Sr2MgMn2P2O2 (I4/mmm) by r²SCANh -> computed electronic band gap 1.7 eV
double perovskite Sr2InTaO6 by HSE -> computed electronic band gap 5.9 eV; vs measured: band gap = 3.84 eV (powder, diffuse reflectance)